1. zirconium tin telluride ZrSnTe4 [P-3m1]: DFT-LDA (remark: doubtful: it includes the strain energy of another functional's geometry) E_f -0.5 eV per atom
2. Ni2Pd2GeSi3 [Pm]: DFT (PBE) E_f -0.5 eV per atom
3. silver selenide (Ag2Se) [I4/mmm]: DFT (PBEsol) E_f 0.0 eV per atom; vs experiment: Ag2Se (P212121): formation enthalpy -38 kJ/mol (298 K)
4. TlLuSeTe [R3m]: r2SCAN meta-GGA (remark: doubtful: it includes the strain energy of another functional's geometry) E_f -1.4 eV per atom
5. cesium indium titanium hydride Cs2InTiH6 [Fm-3m]: DFT (PBEsol) E_f 0.0 eV per atom
6. CoNi4Cu5 [P-6m2]: PET-OMat-S (machine-learned potential) E_f 0.1 eV per atom
7. indium sodium oxide InNa3O2 [Pmmm]: r2SCAN meta-GGA E_f -1.0 eV per atom
8. scandium tantalate (ScTaO4) [Pc]: DFT (PBEsol) E_f -3.2 eV per atom
9. Pt2CoIrSi4 [Pm]: PET-OMat-S (machine-learned potential) E_f -0.7 eV per atom
10. Al2AsP [P-4m2]: DFT (PBE) E_f -0.6 eV per atom
11. cadmium mercury zinc selenide CdHgZnSe3 [P3m1]: r2SCAN+D3(BJ) (remark: doubtful: it includes the strain energy of another functional's geometry) E_f -0.6 eV per atom
12. KInF4 [I-4m2]: r2SCAN meta-GGA (remark: doubtful: it includes the strain energy of another functional's geometry) E_f -2.7 eV per atom
13. W3MoO8 [Imm2]: rev-vdW-DF2 E_f -2.1 eV per atom
14. B2 AgSc: DFT (PBEsol) E_f -0.3 eV per atom; vs experiment: formation enthalpy -52.5 kJ/mol
15. VMoCSi [P3m1]: DFT-LDA E_f -0.2 eV per atom
16. Sn4Ge7Si [P3m1]: PET-OMAD-S (machine-learned potential) E_f 0.1 eV per atom
17. scandium niobate (ScNbO4) [P-4m2]: MS2 (remark: doubtful: it includes the strain energy of another functional's geometry) E_f -3.1 eV per atom
18. Ca3Zn4As4 [Immm]: revPBE (remark: doubtful: it includes the strain energy of another functional's geometry) E_f -0.6 eV per atom
19. Zr3Si3N8 [R3]: DFT (PBE) (remark: doubtful: it includes the strain energy of another functional's geometry) E_f -1.1 eV per atom
20. GaIn4SbAs4 [I4mm]: DFT (PBE) E_f 0.0 eV per atom
21. MgGeSi2P4 [I-4]: DFT-LDA E_f -0.1 eV per atom
22. BiInGe2P4 [I-4]: DFT (PBE) E_f 0.1 eV per atom
23. ordered In0.5Ga0.5S [P-6m2]: r2SCAN+D3(BJ) E_f -0.8 eV per atom
24. ordered ZrSe0.5Te1.5 [P-3m1]: PBE+D3(BJ) E_f -0.9 eV per atom